DFT results

Crystal; Space group; System; Method; Result; expt.
VHfTaC3; P3m1; +1.5% biaxial strain in the (0001) plane; DFT-PBE; "cell parameter a 3.198 angstrom; length of lattice vector c 30.19 angstrom; ρ_calc 11.09 g/cm³; avg. NN distance r_NN 2.210 angstrom; minimum first-shell distance around C 2.167 angstrom; maximum first-shell bond length around carbon 2.325 angstrom"; -
platinum nickel germanide PtNiGe; Pm; -2% uniaxial strain along [001]; DFT-PBEsol; "cell parameter a 6.197 angstrom; lattice parameter b 3.550 angstrom; length of lattice vector c 6.254 angstrom; ρ_calc 13.34 g/cm³; avg. NN distance r_NN 2.370 angstrom; minimum first-shell distance around Pt 2.390 angstrom"; -
Cu2CoSnS4; Fmm2; +1% uniaxial strain along [010]; DFT-PBEsol; "cell parameter a 7.538 angstrom; lattice parameter b 7.644 angstrom; length of lattice vector c 10.41 angstrom; ρ_calc 4.792 g/cm³; avg. NN distance r_NN 2.257 angstrom; minimum first-shell distance around Co 2.210 angstrom"; unstrained Cu2CoSnS4 (tetragonal, I-42m): density = 4.56 g/cm³ (calculated from lattice parameters, X-ray)
Na2OSe; P-6m2; at 5 GPa; DFT-PBE; "cell parameter a 4.134 angstrom; length of lattice vector c 9.287 angstrom; ρ_calc 3.405 g/cm³; avg. NN distance r_NN 2.316 angstrom; minimum first-shell distance around Se 2.470 angstrom; maximum first-shell bond length around selenium 2.809 angstrom"; -
SSeZr; C2/m; +0.75% uniaxial strain along [010]; PBE+D3(BJ); "cell parameter a 13.31 angstrom; lattice parameter b 3.717 angstrom; length of lattice vector c 6.366 angstrom; ρ_calc 4.810 g/cm³; avg. NN distance r_NN 2.591 angstrom; minimum first-shell distance around Se 2.676 angstrom"; -
Mg3S5SeZn3; P3m1; -1.5% uniaxial strain along [11-20]; DFT (r2SCAN); "cell parameter a 3.940 angstrom; length of lattice vector c 19.36 angstrom; ρ_calc 3.280 g/cm³; avg. NN distance r_NN 2.383 angstrom; minimum first-shell distance around S 2.330 angstrom; maximum first-shell bond length around sulfur 2.451 angstrom"; -
wurtzite InN; P63mc; -; DFT-PBEsol; "cell parameter a 3.537 angstrom; length of lattice vector c 5.714 angstrom; ρ_calc 6.912 g/cm³; avg. NN distance r_NN 2.156 angstrom"; a = 3.533, c = 5.693 Å (300 K), density = 6.88 g/cm³ (hexagonal, 298 K)
As2HgO6; P-31m; +2.25% biaxial strain in the (0001) plane; DFT-PBEsol; "cell parameter a 5.017 angstrom; length of lattice vector c 4.901 angstrom; ρ_calc 6.938 g/cm³; avg. NN distance r_NN 1.930 angstrom; minimum first-shell distance around As 1.873 angstrom; maximum first-shell bond length around arsenic 1.873 angstrom"; unstrained As2HgO6 (PbSb2O6 type, P-31m): a = 4.84, c = 4.98 Å
B2Fe2Na2O7; P-31c; -; PBE+U; "cell parameter a 5.029 angstrom; length of lattice vector c 15.62 angstrom"; -
strontium iron aluminum oxide Sr2FeAl3O8; P21; -; PBE+U; "cell parameter a 5.303 angstrom; lattice parameter b 8.986 angstrom; length of lattice vector c 8.585 angstrom; angle between the a and c axes of the conventional cell 93.90 deg"; -
bridgmanite (magnesium metasilicate); Pnma; +1.5% uniaxial strain along [100]; DFT-PBEsol; "cell parameter a 5.018 angstrom; lattice parameter b 6.890 angstrom; length of lattice vector c 4.775 angstrom; ρ_calc 4.038 g/cm³; avg. NN distance r_NN 1.847 angstrom; minimum first-shell distance around Si 1.802 angstrom"; "MgSiO3 (Pnma): a = 4.933, b = 6.902, c = 4.78 Å (298 K, diffraction, on the paper's own axes); unstrained MgSiO3 (orthorhombic perovskite, Pnma): density = 4.108 g/cm³ (single crystal, 298 K)"
ordered BiTe0.5Se0.5; P3m1; -1% biaxial strain in the (0001) plane; PBE+D3(BJ); "cell parameter a 4.281 angstrom; length of lattice vector c 23.43 angstrom; ρ_calc 8.368 g/cm³; avg. NN distance r_NN 3.010 angstrom; minimum first-shell distance around Se 2.894 angstrom; maximum first-shell bond length around selenium 3.109 angstrom"; -
NiAl; R-3m; -0.8% biaxial strain in the (0001) plane; DFT-PBE; "cell parameter a 2.709 angstrom; length of lattice vector c 11.76 angstrom; ρ_calc 5.712 g/cm³; avg. NN distance r_NN 2.507 angstrom; minimum first-shell distance around Al 2.507 angstrom; maximum first-shell bond length around aluminum 2.709 angstrom"; unstrained NiAl (B2, Pm-3m): density = 5.96 g/cm³
MoP; P-6m2; at 2.5 GPa; DFT-PBEsol; "cell parameter a 3.196 angstrom; length of lattice vector c 3.168 angstrom; ρ_calc 7.520 g/cm³; avg. NN distance r_NN 2.432 angstrom"; "MoP (WC type, P-6m2) at ambient pressure: a = 3.23, c = 3.2 Å; MoP (hexagonal, P-6m2) at ambient pressure: density = 7.34 g/cm³ (298 K)"
Sn3S5Se; P3m1; -1% uniaxial strain along [11-20]; PBE+D3(BJ); "cell parameter a 3.693 angstrom; length of lattice vector c 17.57 angstrom; ρ_calc 4.794 g/cm³; avg. NN distance r_NN 2.594 angstrom; minimum first-shell distance around Se 2.681 angstrom; maximum first-shell bond length around selenium 2.690 angstrom"; -
potassium nickel selenide KNi2Se2; I4/mmm; -; DFT-PBEsol; "cell parameter a 3.875 angstrom; length of lattice vector c 12.81 angstrom; ρ_calc 5.428 g/cm³; avg. NN distance r_NN 2.542 angstrom; minimum first-shell distance around Se 2.347 angstrom; maximum first-shell bond length around selenium 2.347 angstrom"; a = 3.904, c = 13.443 Å (diffraction)
CNNbTa; P3m1; -; DFT (r2SCAN); "cell parameter a 2.999 angstrom; length of lattice vector c 5.731 angstrom; ρ_calc 11.15 g/cm³; avg. NN distance r_NN 2.239 angstrom; minimum first-shell distance around N 2.252 angstrom; maximum first-shell bond length around nitrogen 2.266 angstrom"; -
manganese zinc sulfide MnZnS2; Cm; -0.75% biaxial strain in the (001) plane; DFT-PBEsol; "cell parameter a 6.433 angstrom; lattice parameter b 3.784 angstrom; length of lattice vector c 6.369 angstrom; ρ_calc 3.952 g/cm³; avg. NN distance r_NN 2.301 angstrom; minimum first-shell distance around Mn 2.293 angstrom"; -
tin rhenium telluride SnReTe4; P-6m2; at 3 GPa; rVV10; "cell parameter a 3.673 angstrom; length of lattice vector c 14.20 angstrom; ρ_calc 8.159 g/cm³; avg. NN distance r_NN 2.926 angstrom; mean distance d_avg of the 6 nearest atoms from the Sn site 3.125 angstrom"; -
Ru2S2SeSn; Pc; -; DFT-PBEsol; "cell parameter a 6.128 angstrom; lattice parameter b 6.022 angstrom; length of lattice vector c 6.117 angstrom; ρ_calc 7.375 g/cm³; avg. NN distance r_NN 2.357 angstrom; angle between the a and c axes of the conventional cell 112.2 deg"; -
B19 WIr; Pmma; -; DFT (r2SCAN); "cell parameter a 4.460 angstrom; lattice parameter b 2.774 angstrom; length of lattice vector c 4.836 angstrom; ρ_calc 20.88 g/cm³; avg. NN distance r_NN 2.724 angstrom; minimum first-shell distance around W 2.724 angstrom"; a = 4.452, b = 2.76, c = 4.811 Å (on the paper's own axes)
CuZr2; C2/m; -1.2% biaxial strain in the (010) plane; DFT-PBEsol; "cell parameter a 10.35 angstrom; lattice parameter b 3.251 angstrom; length of lattice vector c 7.994 angstrom; ρ_calc 7.315 g/cm³; avg. NN distance r_NN 2.622 angstrom; minimum first-shell distance around Cu 2.475 angstrom"; -
ordered Sn0.5Si0.5O2; P2; +1.5% uniaxial strain along [010]; DFT-PBEsol; "cell parameter a 5.745 angstrom; lattice parameter b 5.060 angstrom; length of lattice vector c 9.295 angstrom; ρ_calc 3.889 g/cm³; avg. NN distance r_NN 1.716 angstrom; minimum first-shell distance around Sn 1.928 angstrom"; -
AlC2GeTi4; P-6m2; -1.2% biaxial strain in the (0001) plane; DFT-PBE; "cell parameter a 3.041 angstrom; length of lattice vector c 13.45 angstrom; ρ_calc 4.858 g/cm³; avg. NN distance r_NN 2.281 angstrom; minimum first-shell distance around Ge 2.757 angstrom; maximum first-shell bond length around germanium 3.041 angstrom"; -